Simulation summary

compound; space group; case; functional; remark; calculated band gap Eg [eV]; experiment
HfTa₂NbSi₄; Pmm2; -; DFT (PBE); -; 0.0; -
BaFCl; P4/nmm; (001) in-plane biaxial strain of +1.5%; DFT (PBEsol); -; 5.3; -
TiLi; P4/nmm; -; WC; -; 0.0; -
BaSeS; Cc; -; GLLB-SC; -; 2.1; -
gamma-TiH; P42/mmc; -1.5% biaxial strain in the (001) plane; DFT (PBE); -; 0.0; -
ScAlN₂; P3m1; constrained to the GaAlN₂ lattice; HSE06 hybrid DFT; -; 4.3; -
In₂Ga₃Sb₅; R3m; constrained to the In₂Al₃Sb₅ lattice; DFT (PBEsol); -; 0.0; unstrained Ga0.6In0.4Sb (alloy, F-43m): band gap 0.4 eV (polycrystal, 300 K, electrical and optical)
IrPtGeSi; Pm; -1.5% biaxial strain in the (001) plane; LAK; -; 0.0; -
TaSbO₅; Cmmm; -; optB86b-vdW; doubtful: the gap is so narrow that the bands may be crossed or inverted; 0.1; -
CsBaSb₄; Pm; (100) in-plane biaxial strain of -0.5%; PBE+D3; -; 0.0; -
GaInAsN; P3m1; -; RPBE; -; 0.0; -
InGaO₃; Cm; under uniaxial strain of +3% in the [010] direction, other dimensions fixed; HSE06@PBE; -; 2.6; unstrained InGaO3 (β-Ga2O3 type, C2/m): band gap 3.3 eV (approximate)
MgCd₂Se₃; P6₃mc; -; DFT (PBE); -; 1.0; -
LaScAl₂O₆; P3̄m1; (101̄0) in-plane biaxial strain of +1%; PBE0; -; 5.8; -
MgWO₄ (magnesium tungstate); Cmcm; -; r2SCAN0; -; 7.2; MgWO4 (wolframite, monoclinic, P2/c): band gap 4.06 eV
LaZn₂; Imma; (001) in-plane biaxial strain of +0.8%; AM05; -; 0.0; -
VSiC₂; P4̄m2; -; r2SCAN meta-GGA; -; 0.0; -
PbHgI4; R-3m; -; HSE06 hybrid DFT; -; 1.9; -
Mg₂ZnO₃; P3̄m1; (0001) in-plane biaxial strain of -0.8%; HSE06@PBE; -; 5.0; -
LaTiSi₂; Pmn2₁; (001) in-plane biaxial strain of +1%; DFT-LDA; -; 0.0; -
GeSi₂; Imma; pressure: 1.5 GPa; GFN1-xTB (tight binding); -; 0.3; -
Ga₃AlN₂P₂; Cmm2; -; PBEsol+D3(BJ); -; 0.0; -
SnZnSe₂; P6̄m2; -; r2SCANh; -; 0.9; -
NaBS₂ (sodium metathioborate); P2₁/c; -; HSE06@PBE; -; 3.2; -